r²SCAN predicts that GaBSb2 (space group R3m) (remark: doubtful) has a density of states within about 0.2 eV of the Fermi level of 0.024 states/eV per atom.
PET-OMat-S (machine-learned potential) gives SnGeSe2 (space group R-3m) (+2.4% strain applied along the [11-20] axis) (remark: without LO-TO splitting) a top optical phonon of 147 cm⁻¹.
GFN1-xTB (tight binding) predicts that CSi3 (space group P3m1) (-1.2% uniaxial strain along [0001]) has a volume of 16 Å³ per atom.
PBE+D3 gives Cs2Sn2Cl3Br3 (space group P-4m2) an energy of formation of -1.6 eV per atom.
HSE06@PBE predicts that Mg2Zn3O5 (space group Imm2) ((001) plane strained biaxially by +1%, remaining dimensions unchanged) has a computed band gap of 3.2 eV. In the lab, Zn0.6Mg0.4O (alloy, wurtzite, P63mc) shows an optical gap of 4.35 eV (film, 298 K, approximate, excitonic absorption edge, barrier layers, optical transmittance).
PET-OMAD-S (machine-learned potential) gives In2PAs (space group P-4m2) (+4.5% strain applied along the [001] axis) (remark: without LO-TO splitting) a top optical phonon of 291 cm⁻¹.
MACE-MPA-0 (machine-learned potential) predicts that Lu3TaO7 (space group C2221) has an energy of formation of -3.6 eV per atom.
PET-OMat-S (machine-learned potential) predicts that high quartz (silicon dioxide) has a volume of 14 Å³ per atom. Measurements on SiO2 (P6222) find a volume of 13.23 Å³/atom (diffraction).
r2SCAN+rVV10 gives Ge2Au2Te5 (space group P-3m1) (in the Ge2Ga2Te5 lattice) a mean distance to the nearest neighbour of 2.929 Å and a mean distance from the Au site to its 3 nearest neighbours of 2.851 Å.
PW91 gives SnSi5 (space group P2/m) (remark: doubtful: it includes the strain energy of another functional's geometry) an energy of formation of 0.1 eV per atom.
GGA-PBE predicts that VTaSe4 (space group P-6m2) (FM ordering) (remark: doubtful: it includes the strain energy of another functional's geometry) has an energy of formation of -0.7 eV per atom.
GGA-PBE predicts that CdZnTe2 (space group P-4m2) has a lowest optical phonon at the zone centre (negative if imaginary) of 42.54 cm⁻¹.